{"compound": "YAB (YAB)", "space_group": "#155", "method": "r²SCAN", "isotropic modulus of rigidity [GPa]": 91.6, "Young's modulus of a randomly oriented polycrystal [GPa]": 239, "orientation-averaged Poisson's ratio": 0.306, "C11 [GPa]": 418, "C12 [GPa]": 212, "C13 [GPa]": 98.5, "experimental value": "C11 404.7 GPa (295 K, ultrasonic pulse-echo), C12 211.4 GPa (295 K, ultrasonic pulse-echo), C13 97.5 GPa (295 K, ultrasonic pulse-echo)"}